Calculated properties

| crystal | space group | method | result | experiment |
|---|---|---|---|---|
| KGeP | R3m, #160 | DFT-r2SCAN | density 3.132 g cm⁻³; ⟨dNN⟩ 2.718 angstrom; cell length a 3.734 angstrom; c-axis length 18.80 angstrom; mean K-site bond distance (CN = 14) 3.565 angstrom | - |
| SnIn2Pt6Sb | P-6m2, #187 | DFT-r2SCAN | density 14.25 g cm⁻³; ⟨dNN⟩ 2.664 angstrom; cell length a 4.452 angstrom; c-axis length 11.14 angstrom; mean Pt-site bond distance (CN = 11) 2.873 angstrom | - |
| Mn2B2Al MAB phase | - | DFT-PBEsol | density 5.959 g cm⁻³; ⟨dNN⟩ 1.991 angstrom; cell length a 2.871 angstrom; b 10.99 angstrom; c-axis length 2.798 angstrom; mean Al-site bond distance (CN = 2) 2.260 angstrom | a = 2.919, b = 11.06, c = 2.901 Å (orthorhombic Fe2AlB2-type MAB phase, ceramic, XRD Rietveld refinement, on the paper's own axes) |
| GeO | Cmc21 | rVV10 | density 4.715 g cm⁻³; ⟨dNN⟩ 1.972 angstrom; cell length a 4.575 angstrom; b 4.872 angstrom; c-axis length 11.20 angstrom; mean Ge-site bond distance (CN = 4) 2.193 angstrom | - |